Computed values

compound & space group & case & theory & remark & V/N [Å3/atom] & expt. \\
\hline
C₁₂H₁₂N₂Te₂ & No. 2 & external pressure of 2 GPa & r²SCAN+D3(BJ) & doubtful: the cell isn't fully relaxed & 10 & C12H12N2Te2 (P-1) at ambient pressure: volume 11.63 Å³/atom (93 K, diffraction) \\